Calculated properties

| formula | space group | system | observed | functional | remark | computed band gap Eg [eV] |
|---|---|---|---|---|---|---|
| ordered In0.5Ga0.5Te0.5S0.5 | R3m, no. 160 | 100% unlike-species pairs, Cm ordering | - | GW (G0W0 from PBEsol) | - | 1.11 |
| zinc blende BeTe | - | (111)-plane biaxial strain: +1.6%, cell clamped out of plane | unstrained BeTe (F-43m): band gap 2.8 eV | B3PW91 | - | 3.10 |
| ZnCa2O3 | P-3m1, no. 164 | - | - | hybrid DFT (HSE06) | - | 4.69 |
| Zn2InSb2 | I4/mmm | +2.4% biaxial strain in the (110) plane, other dimensions held | - | HSE12s | - | 0.00 |
| FeK2Se2 | Ibam, no. 72 | - | - | PBEsol+DMFT | - | 1.23 |
| TiBr2Cl | Amm2, no. 38 | (100) in-plane biaxial strain of -1% | - | rev-vdW-DF2 | doubtful: the gap is so narrow that the bands may be crossed or inverted | 0.11 |
| MnCaAsH | P4/nmm, no. 129 | at 15 GPa | - | PBEsol+DMFT | - | 0.00 |
| Cu3PSe4 | Pmn2_1, no. 31 | (001) in-plane biaxial strain of -1% | unstrained Cu3PSe4 (Pmn21): band gap 1.35 eV (optical band gap) | hybrid DFT (HSE06) | - | 1.19 |